1. Fe3 Pd2 Rh1(100) surface (Cmmm), thickness t = 5.7 Å: PBEsol WF 4.80 eV
2. In8 S2 Se5 Te1, neutral In-site vacancy (V_In) (site 1 of 8) in a sheet, 32-atom supercell: HSE06 calculated maximum gap around the Fermi energy 1.116 eV, calculated E_LUMO − E_HOMO 0.000 eV
3. Cu3 Mo3 Pt2 (P-4m2), neutral Cu-site vacancy (V_Cu) (next to 4 Cu, 4 Mo and 4 Pt), vs. pure elements, 32 atoms/cell: r2SCAN+SOC E_form 1.27 eV
4. HfPtGe (P-62m), (10-10) surface, 11.6 Å film: HISS WF 3.80 eV
5. Au1 Cu1 Sn3(100) surface (P-1), thickness t = 7.7 Å: PET-OMat-S (machine-learned potential) surface energy γ 0.46 J m⁻²
6. S1 Se3 Zr2 (Pmn2₁), free-standing 2D crystal, 1-layer slab: HSE06+D3 calculated lowest direct band-gap energy E_dir 1.345 eV
7. Mg1 O4 V2 (I4₁/amd), Zn incorporated on the vanadium sublattice (Zn_V), 1 out of 8: r2SCAN unit cell dimension a 5.897 Å, lattice constant c 8.515 Å, doped-site bond distance d_avg, averaged over the 6 nearest neighbours 2.100 Å, relative change in volume per atom 0.750 %
8. Pt1 Sr1 Zn1 (P-6m2), Hg incorporated on the Zn sublattice (Hg_Zn), 1 out of 8: r2SCAN ΔE_sub 0.31 eV
9. Ni2 Sb2 Sr1 (P4/nmm): MGGAC density of electronic states g(E) within roughly 0.2 eV on either side of the Fermi level 0.597 states/eV per atom
10. Co1 Cr1 Fe1 O4 (Imma), neutral O-site vacancy (V_O) (next to 1 Co, 2 Cr and 1 Fe), 28-atom supercell: PBEsol (remark: not the ground state) density of electronic states g(E) within roughly 0.4 eV on either side of the Fermi level 0.640 states/eV per atom, DOS spin polarization near EF -39.99 %, total magnetization of the cell 27.99 μB, highest spin moment of any atom 3.350 μB
11. Ru2NiAgAl6 (C2), Zn substituting for Al (site 4 of 6), 1 in 18: r2SCAN+SOC (remark: doubtful: it includes the strain energy of another functional's geometry) ΔE_sub 0.80 eV
12. Ba3SrNb2O9 (P-3m1), Si substituting for O (6-fold site), 1 in 18: PBEsol (remark: doubtful: the moment doesn't fit the electron count, so bands are partly filled on this k-mesh) calculated maximum gap around the Fermi energy 0.548 eV, calculated E_LUMO − E_HOMO 0.000 eV
13. bixbyite indium oxide, Ni incorporated on the In sublattice (Ni_In) (site 1 of 2), 1 out of 16: PBEsol calculated E_LUMO − E_HOMO 0.000 eV
14. Al2 Sc3 Zn1(101) surface (P4/mmm), thickness t = 12.5 Å: HSE06 density of electronic states g(E) within roughly 0.2 eV on either side of the Fermi level 0.528 states/eV per atom
15. Co1 Fe1 Ta4 (I422), neutral interstitial H atom (Hᵢ), vs. pure elements, 24 atoms/cell: r2SCAN E_form -0.25 eV
16. Ag5 Au1 Zn6(100) surface (C2/m), thickness t = 13.5 Å: r2SCAN ⟨dNN⟩ 2.705 Å, film thickness t from the outermost nuclear positions 11.74 Å, smallest interatomic separation 2.679 Å
17. Co5 Ga6 Mn1 (Immm): r2SCAN unit cell dimension a 4.061 Å, unit-cell edge length b 5.843 Å, lattice constant c 12.21 Å, calculated density 8.806 g/cm^3, ⟨dNN⟩ 2.468 Å, smallest interatomic separation 2.442 Å
18. CoZnO2 (Pc): PBEsol density of electronic states g(E) within roughly 0.4 eV on either side of the Fermi level 0.458 states/eV per atom, highest spin moment of any atom 2.137 μB
19. zinc selenide (R3m): HSE06 V/N 23.2 A^3/atom; vs measured: ZnSe (F-43m): volume = 22.76 Å³/atom (diffraction)
20. Ga2 Sc2 Zr1 (P4/mbm): HSE06 density of electronic states g(E) within roughly 0.4 eV on either side of the Fermi level 0.873 states/eV per atom
21. B2 Ba2 Mg1 O6 (R-3m), Cd incorporated on the B sublattice (Cd_B), 1 out of 8: r2SCAN total magnetization of the cell 1 μB, highest spin moment of any atom 0.209 μB
22. Mg1 O4 Zn3 (P2₁/m), neutral Zn-site vacancy (V_Zn) (site 1 of 3), 32-atom supercell: HSE06 calculated maximum gap around the Fermi energy 2.892 eV, calculated E_LUMO − E_HOMO 0.000 eV, total magnetization of the cell 2 μB, highest spin moment of any atom 0.307 μB; vs measured: Mg0.25Zn0.75O (alloy, wurtzite, P63mc): band gap = 3.8 eV (film, 300 K, optical absorption)
23. PtAuAg2 (P-6m2), (11-20) surface, 5.6 Å film: r2SCAN WF 4.54 eV
24. Ge3 La1 Pt6 Si1 (P-6m2), Au incorporated on the Pt sublattice (Au_Pt) (11-fold site), 1 out of 18: BEEF-vdW ΔE_sub 1.17 eV
25. Ir3 Ru1 (I4/mmm), Pt incorporated on the Ir sublattice (Pt_Ir) (site 2 of 2), 1 out of 24: r2SCAN+rVV10 density of electronic states g(E) within roughly 0.4 eV on either side of the Fermi level 0.856 states/eV per atom
26. Al6 Ir5 Rh1 (Cmmm), neutral Rh-on-Ir antisite defect (Rh_Ir) (site 2 of 3), 36-atom supercell: r2SCAN density of electronic states g(E) within roughly 0.4 eV on either side of the Fermi level 0.281 states/eV per atom
27. Ag1 Bi1 In1(001) surface (Immm), thickness t = 5.9 Å: LDA WF 4.48 eV
28. rutile NiF2 (P42/mnm), In substituting for Ni, 1 in 8: r2SCAN (remark: doubtful: the moment doesn't fit the electron count, so bands are partly filled on this k-mesh) total magnetization of the cell 1.342 μB, highest spin moment of any atom 1.714 μB
29. Co1 Fe1 Ni3 Pt3 (C2/m): r2SCAN mean separation ⟨d⟩ between platinum and its 12 closest neighbors 2.632 Å, mean separation ⟨d⟩ between nickel and its 12 closest neighbors 2.632 Å
30. Ag₂CoAlF₇ weberite, Cl incorporated on the F sublattice (Cl_F) (next to 2 Co), 1 out of 28: r2SCAN (remark: doubtful: two programs disagree under PBEsol) ΔE_sub 1.67 eV
31. Br1 Eu2 P1 (R-3m): PBEsol density of electronic states g(E) within roughly 0.4 eV on either side of the Fermi level 3.315 states/eV per atom, DOS spin polarization near EF 96.45 %, highest spin moment of any atom 6.561 μB
32. titanium nitride, Li incorporated on the Ti sublattice (Li_Ti), 1 out of 16: r2SCAN unit cell dimension a 4.222 Å, doped-site bond distance d_avg, averaged over the 6 nearest neighbours 2.131 Å, relative change in volume per atom -0.744 %